We ran an optimally tuned hybrid (PBE-based) on BeHgSi2P4 (space group I-4) and found that its tuned percentage of short-range HF exchange is 22.3 % and its spread of the Wannier function used for tuning is 2.82 Å². In the lab, SrCu2GeS4 (trigonal) shows a density of 4 g/cm³ (directly measured, not X-ray). We ran r2SCAN on SrCu2GeS4 (space group P3221) and found that its calculated density is 4.17 g/cm^3, its energy above the convex hull of competing phases is -9 meV per atom and its crystal binding energy relative to isolated atoms is 4.10 eV/atom. When the (101) surface of Pb3TiO5 (space group P21) is calculated with r²SCAN+rVV10, the electron affinity (semilocal DFT) is 2.57 eV and the semi-local DFT ionization potential (IP) is 5.52 eV. When PrMnGe (space group P4/nmm) is calculated with r2SCAN, the mean atomic volume is 22.1 A^3/atom. When ZrTiZnN (space group P63mc) is calculated with r2SCAN, the bulk elastic modulus is 141 GPa. In experiments on CdGa2Se4 (I-4), the smallest direct gap is 2.32 eV (thiogallate, 300 K, allowed transition, optical). When defect chalcopyrite CdGa2Se4 (start: r²SCAN) is calculated with G₀W₀@r²SCAN, the minimum direct band gap E_g (G0W0 on r2SCAN) is 2.80 eV and the ΔE_g (direct minus fundamental, G0W0 from r²SCAN) is 0.00 eV. When Ti3Co5B2 (space group P4/mbm) is calculated with r2SCAN, the largest local moment is 0.97 Bohr magnetons, the magnetic polarization J is 0.00 T, the modulus of the electron spin polarization P(E_F) is 0.00 % and the energy of the lowest non-ferromagnetic order relative to the ferromagnetic state is -8 meV per magnetic atom. We ran r2SCAN on W44Mo20O (space group Cm) (non-spin-polarized) and found that its formation energy per atom is 0.00 eV/atom. We ran HSE06 on Mg14HgFeSi8O32 (space group P-1) (carriers: electrons) (remark: without spin-orbit coupling) and found that its HSE06 electron effective mass along the lightest direction is 0.58 mₑ, its largest principal electron effective mass (HSE06) is 1.11 mₑ, its assured DOS mass m_d* for electrons from HSE06 is 0.59 mₑ, its HSE06 conduction-band complexity factor is 0.7, its assured HSE06 conduction-band complexity factor is 0.7 and its smallest HSE06 direct gap between the first and second conduction bands near the band edge is 0.90 eV. In the lab, Mn3GaN (Pm-3m) shows a volume of 11.85 Å³/atom (diffraction). When Mn3GaN (space group Pm-3m) is calculated with r2SCAN, the mean atomic volume is 12.7 A^3/atom. When Zn16TcSi15O48 (space group P1) is calculated with HSE06, the computed band gap is 3.13 eV. When Sr2Pt5Cu5 (space group Pmmm) is calculated with r2SCAN, the bulk elastic modulus is 139 GPa. We ran r2SCAN on the full-Heusler ScPt2Sn(331) surface and found that its surface energy γ is 1.08 J/m². We ran r²SCAN+rVV10 on PrBeN (space group Cmcm) and found that its calculated density is 5.80 g/cm^3, its energy above the convex hull of competing phases is 1 meV per atom and its total density of states (TDOS) at E_F is 0.27 per eV per atom. We ran r2SCAN on Zr3Pt3Sb4 (space group I-43d) and found that its calculated density is 10.59 g/cm^3, its energy above the convex hull of competing phases is 65 meV per atom and its crystal binding energy relative to isolated atoms is 5.32 eV/atom. When the (100) surface of Mn2Ga3 (space group P4/m) is calculated with r2SCAN, the surface energy γ is 1.13 J/m².